First-principles data

crystal	space group	functional	remark	computed Eg [eV]	experiment
SrCaTa2O4N2	P21	hybrid DFT (HSE06)	-	2.89	SrCaTa2O4N2 (alloy, I4/mcm): band gap = 2.35 eV (diffuse reflectance)
Cu2SiTe3	Cc, No. 9	hybrid DFT (HSE06)	-	1.02	-
GaSeCl	P-3m1, No. 164	HSE06+D3	-	3.27	-
chalcopyrite BeSiAs2	-	hybrid DFT (HSE06)	-	1.66	-
Cs2HgSiSe4	Fddd, No. 70	hybrid DFT (HSE06)	-	2.65	-
BiZnAlS4	P4/nnc	hybrid DFT (HSE06)	-	1.82	-
HfSi	F-43m, No. 216	HSEsol	-	0.44	-
Se8S	C2, No. 5	DFT (r2SCAN)	-	1.45	-
ScSbSe3	P63/m	r2SCAN+rVV10	-	1.27	-
MgGa2SiAs4	I-42m, No. 121	hybrid DFT (HSE06)	-	1.61	-
InSbSeS2	R3m, No. 160	hybrid DFT (HSE06)	-	1.30	-
Cs5RbIn2Bi2As2	C2/m, No. 12	hybrid DFT (HSE06)	-	1.10	-
CsRb4SnP3	C2/m	hybrid DFT (HSE06)	-	1.43	-
Tb2MgNi6Al7Si2	Cmmm, No. 65	DFT-PBEsol	4f levels left out	0.00	-
NpWO6	Pc, No. 7	r2SCAN+U	-	1.64	-
ScSb3O6	P2_1, No. 4	hybrid DFT (HSE06)	-	3.44	-
RbHf6(CN2)2F21	Cm, No. 8	r2SCANh	-	4.93	-
Cs2ZnSnTe4	Cc	r2SCAN+rVV10	-	0.88	-
GeSiB31As31	R3m	hybrid DFT (HSE06)	-	1.72	-
Lu2UO6	C2/c, No. 15	DFT (r2SCAN)	-	1.30	-
Hg2Te	P-3m1, No. 164	DFT (r2SCAN)	-	0.00	-
LaI3	R-3c, No. 167	hybrid DFT (HSE06)	-	3.80	LaI3 (Cmcm): band gap = 3.3 eV
Mg2Ga2(CN2)5	P-1	r2SCANh	-	3.97	-
Ba16Ga8TaNb7O48	I4mm	hybrid DFT (HSE06)	-	4.11	-